Calculated properties

Crystal & Space group & Case & Method & Remark & Result & experiment \\
\hline
Al₂CoCu₂Nb & Pmma & +2% uniaxial strain along [010], other dimensions held & r2SCAN+rVV10 & - & near-Fermi-level density of states (DOS, window half-width ≈ 0.4 eV) 0.550 states/eV per atom; elastic strain energy 3.495 meV atom⁻¹; uniaxial stress (+ tensile, − compressive) 3.899 GPa & - \\
K₅NaP₂ & P3m1 & - & r2SCAN-L & - & formation enthalpy -0.31 eV per atom & - \\
Be₃Zn₄Se₃Te₄ & R3m & - & PBEsol & - & CBM effective mass 0.14 mₑ & - \\
CrCs₄GeBr₁₂ & R3̄m & +1.5% uniaxial strain along [0001] & CHGNet 0.3.0 (machine-learned potential) & - & volume per atom 36.5 Å^3/atom & - \\
OsMnCsO₆ & P3̄1m & - & r2SCAN & - & computed bandgap 0.00 eV & - \\
LuRuZn4 & F-43m & - & r2SCAN & doubtful: the average over energy may be far from the value at the Fermi level itself, and can even change the other way & near-Fermi-level density of states (DOS, window half-width ≈ 0.2 eV) 0.557 states/eV per atom & - \\
C5H10N2O7P2 & P-1 & - & rVV10 & - & volume per atom 9.1 Å^3/atom & volume = 9.14 Å³/atom (298 K, diffraction) \\
CdIn₂Zr₅ & I4/mmm & - & r2SCAN & - & volume per atom 22.1 Å^3/atom & - \\